When orthorhombic SbNS$_{2}$Cl$_{6}$ in Immm, orthorhombic (under 8 GPa pressure) is calculated with PET-OMat-S+D3(BJ) (machine-learned potential), the average volume per atom is 19.8 Å³/atom. Measurements on SbNS2Cl6 (Immm) at ambient pressure find a volume of 26.22 Å³/atom (diffraction).

We ran GGA-PBEsol on orthorhombic Cd$_{3}$SnS$_{3}$Te in Amm2, orthorhombic and found that its average volume per atom is 22.5 Å³/atom.

When orthorhombic MgCd$_{3}$Se$_{3}$Te in Pmm2, orthorhombic ((001) plane strained biaxially by -0.5%) is calculated with SOGGA, the average volume per atom is 22.7 Å³/atom.

When V8Zn in I4/mmm (+0.5% uniaxial strain along [100]) is calculated with GGA-PBEsol, the average volume per atom is 13.1 Å³/atom.

When rhombohedral Sc$_{4}$CoPt$_{2}$Pd in R$\bar{3}$m, rhombohedral is calculated with r²SCAN, the average volume per atom is 17.1 Å³/atom.

When CoNi3Ge2 in P4mm is calculated with GGA-PBEsol, the average volume per atom is 11.8 Å³/atom.

When rhombohedral Y$_{2}$SeH$_{4}$ in R$\bar{3}$m, rhombohedral is calculated with vdW-DF-C09, the average volume per atom is 12.2 Å³/atom.

When monoclinic POF in P2$_{1}$, monoclinic (uniaxially strained by +2.4% along [001]) is calculated with rVV10, the average volume per atom is 16.0 Å³/atom.

We ran PET-OMat-S (machine-learned potential) on tetragonal UCuSb$_{2}$ in P4/nmm, tetragonal and found that its average volume per atom is 22.7 Å³/atom.

We ran r²SCAN on monoclinic InAl$_{3}$N$_{3}$As in Cm, monoclinic and found that its average volume per atom is 16.4 Å³/atom.

We ran GGA-PBEsol on monoclinic Ta$_{2}$CoAl$_{4}$ in Cm, monoclinic and found that its average volume per atom is 15.0 Å³/atom.

When Sc6S2Se2Te5 in C2/m (at 1 GPa) is calculated with rev-vdW-DF2, the average volume per atom is 26.0 Å³/atom.